Formula; Symmetry; System; Method; Volume [Å³ per atom]; observed
orthorhombic MoRuCoAl; Pmmm, no. 47; -; PET-OMat-S (machine-learned potential); 14; -
monoclinic Mn5C2; C2/c, no. 15; -; r²SCAN; 9; volume 9.66 Å³/atom (298 K, diffraction)
cubic CaTiIrAl; F-43m, no. 216; -; r²SCAN; 17; -
monoclinic Re2MoTe6; C2/m, no. 12; pressure: 6 GPa; rev-vdW-DF2; 22; -
monoclinic Cu2CdSiSe2Te2; C2, no. 5; -1% [001] uniaxial strain; HSE; 25; -
trigonal Co6NiTa2Sn2; P3m1, no. 156; -; GGA-PBEsol; 13; -
triclinic AgHg2InSe2S2; P1, no. 1; -; PET-OMat-S (machine-learned potential); 28; -
monoclinic Nb4Rh4As3P; Pm, no. 6; -; HSE; 15; -
rhombohedral BaTiO3; -; -; r2SCAN+D3(BJ)-ATM; 13; volume 12.83 Å³/atom (diffraction)
La2Sn2O7; Fd-3m; +3% uniaxial strain along [110]; PET-OMAD-S (machine-learned potential); 14; -
monoclinic AsCl5; C2/m, no. 12; pressure: 1.5 GPa; rev-vdW-DF2; 24; -
InAl5P2As4; P3m1; at 1 GPa; HSE; 23; -
B2 RuAl; Pm-3m, no. 221; biaxially strained by -0.8% in the (110) plane; LAK; 13; unstrained RuAl (Pm-3m): volume 13.39 Å³/atom (diffraction)
monoclinic Ta2IrNi8; C2/m, no. 12; biaxially strained by -0.75% in the (001) plane; r²SCAN; 12; -
Fe6InSb; P4/mmm; +3.6% biaxial strain in the (001) plane; LDA; 13; -
monoclinic MnBr2; C2/m, no. 12; -; LDA; 24; -
trigonal IrRu4Ag; P3m1, no. 156; -; optB86b-vdW; 14; -
cubic HfLi4Zn; F-43m, no. 216; -; r²SCAN; 16; -
Mg4RhPd2Ag; R-3m; +1% biaxial strain in the (0001) plane; r²SCAN; 16; -
triclinic HfZr3O8; P1, no. 1; biaxially strained by +1.5% in the (001) plane; r²SCAN; 12; -
monoclinic BaSrBi4O12; C2/m, no. 12; biaxially strained by -0.8% in the (001) plane; GGA-PBEsol; 17; -
monoclinic V4Mn5O12; C2/c, no. 15; -; GGA-PBEsol; 11; -
orthorhombic Cd2Hg3S2Te3; Imm2, no. 44; pressure: 3 GPa; r²SCAN; 24; -
monoclinic BaBiO3; C2/m, no. 12; biaxially strained by +1.5% in the (001) plane; r²SCAN; 17; unstrained BaBiO3 (C2/m): volume 16.35 Å³/atom (diffraction)